DFT results

Q: What does DFT-PBEsol give for ZrNiSi in P-62m, #189?
A: The volume is 14.6 Å3/atom.

Task: estimate the DFT-PBEsol result for CuAl2-type FeGe2 (pressurized to 6 GPa).
Answer: volume 13.2 Å3/atom

Q: What does DFT-HSE06 give for ZnO in R3m, #160?
A: The volume is 11.9 Å3/atom.
As measured, ZnO (P63mc) has a volume of 11.90 Å³/atom (293 K, diffraction).

Q: What does DFT (LDA) give for SrMoIr in P4/nmm, #129?
A: The volume is 23.0 Å3/atom.